{"compound": "Li2BF5", "space_group": "I41/amd", "system": "neutral B vacancy, 32-atom cell", "method": "LAK", "remark": "doubtful: the cell, or its vacuum, may be too small for this result", "net magnetic moment of the simulation cell (spin only) [Bohr magnetons]": 1, "maximum site-projected spin moment [Bohr magnetons]": 0.259}
{"compound": "Y2Fe2CSi2", "space_group": "C2/m", "system": "neutral yttrium-on-iron antisite, 28-atom supercell, referenced to the pure elements", "method": "HSE06", "remark": "doubtful: it includes the strain energy of another functional's geometry", "formation energy [eV]": 2.9}
{"compound": "Ti2TaGe2", "space_group": "P4/mbm", "method": "PBEsol", "formation energy per atom [eV/atom]": -0.7}
{"compound": "Ag6Cu(11-20) slab", "space_group": "R-3", "system": "7.5 Å thick film", "method": "r²SCAN+rVV10", "surface formation energy [J/m²]": 1.4}
{"compound": "TiPt2Al", "space_group": "P4/mmm", "method": "EAM (force field)", "remark": "doubtful: it relaxed to a cell whose proportions differ from the given one's by over 8%", "Hill shear modulus [GPa]": 46.55, "Young's modulus (Voigt–Reuss–Hill average) [GPa]": 128.6, "stiffness matrix element C11 [GPa]": 256.9, "stiffness matrix element C12 [GPa]": 128.8, "stiffness matrix element C13 [GPa]": 159.6, "stiffness matrix element C33 [GPa]": 214.6}
{"compound": "La2AlSi(010) slab", "space_group": "Amm2", "system": "9.0 Å thick film", "method": "HSE06", "DOS within ~0.2 eV of EF [states/eV per atom]": 0.743}
{"compound": "Ru7Co(11-20) slab", "space_group": "P-6m2", "system": "6.7 Å thick film", "method": "HSE06", "DOS within ~0.2 eV of EF [states/eV per atom]": 0.567, "spin polarization near the Fermi level [%]": -3.70, "maximum site-projected spin moment [Bohr magnetons]": 2.187}
{"compound": "Ta2RhC", "space_group": "R-3m", "system": "neutral missing tantalum atom, 28-atom simulation cell", "method": "PBEsol", "DOS within ~0.4 eV of EF [states/eV per atom]": 0.567}
{"compound": "Ca2PdCuAl4", "space_group": "Amm2", "method": "HISS", "DOS within ~0.4 eV of EF [states/eV per atom]": 0.308}
{"compound": "In3AlN3As", "space_group": "P3m1", "system": "Sn substituting for As, 1 in 4", "method": "PET-OMAD-S (machine-learned potential)", "substitution energy E_sub [eV]": 1.7}
{"compound": "Au2In", "space_group": "I4/mcm", "system": "(101) surface, 6.8 Å film", "method": "r²SCAN", "work function Φ [eV]": 4.5}
{"compound": "LaRhGe", "space_group": "C2/m", "method": "PBEsol", "remark": "without LO-TO splitting", "highest optical phonon frequency at Γ [cm^-1]": 267}
{"compound": "HfTi2Ga2(100) slab", "space_group": "P4/mbm", "system": "3.6 Å thick film", "method": "SG4", "work function Φ [eV]": 4.0}
{"compound": "YbAuIn", "space_group": "P-62m", "method": "r²SCAN", "V/N [Å³ per atom]": 23, "lab value": "volume 23.06 Å³/atom (293 K, diffraction)"}
{"compound": "NaLiY2F8", "space_group": "Cmcm", "system": "neutral missing fluorine atom (next to 1 Li, 1 Na and 2 Y), 24-atom simulation cell", "method": "r²SCAN", "net magnetic moment of the simulation cell (spin only) [Bohr magnetons]": 1, "maximum site-projected spin moment [Bohr magnetons]": 0.083}
{"compound": "SrScSb", "space_group": "I4/mmm", "system": "neutral missing antimony atom, 30-atom simulation cell", "method": "PBEsol", "DOS within ~0.4 eV of EF [states/eV per atom]": 1.184}